Calculated properties

crystal  space group  case  functional  volume per atom [Å³ per atom]  observed
BaPbRu2O6  I-42m  -  DFT-PBE  12.9  -
Ti4ZnSnC2  P-6m2  -  PET-OMat-S (machine-learned potential)  14.5  -
VNbZnCdO7  P1  -  DFT-PBE  14.6  -
RhHf2  I4/mcm  -1% equibiaxial strain in (100)  PET-OMAD-S (machine-learned potential)  18.7  -
ZrHf5C2N4  P-3m1  -  MACE-MPA-0 (machine-learned potential)  12.1  -
ZrSnSe4  Cmmm  -  PET-OMat-S (machine-learned potential)  27.8  -
NbAs  I41md  +2.4% equibiaxial strain in (001)  DFT-r2SCAN  18.0  unstrained NbAs (I41md): volume = 17.39 Å³/atom (diffraction)
fluorite-type CuAl2  Fm-3m  -  DFT (LDA)  15.2  CuAl2 (I4/mcm): volume = 14.96 Å³/atom (diffraction)
Zn5AuAgMg5  Pm  -0.5% equibiaxial strain in (010)  DFT-PBEsol  17.6  -
SnCoAg2  Fm-3m  -  DFT-PBE  17.7  -
AgIr2Ta  Fm-3m  -  DFT-PBE  16.0  -
cubic perovskite TiBaO3  -  uniaxial strain ε = -1% along [111]  DFT-PBEsol  12.5  unstrained TiBaO3 (Pm-3m): volume = 13.61 Å³/atom (diffraction)